Crystal & Symmetry & Case & Functional & Result & expt. \\
\hline
sillenite-type Bi12GeO20 & - & - & r²SCAN+rVV10 & V/N 16 Å3/atom & volume 15.82 Å³/atom (diffraction) \\
beta-MgPd3 & Pm-3m & neutral Mg vacancy & r2SCAN meta-GGA & change in net magnetic moment per vacancy 0.00 Bohr magnetons & - \\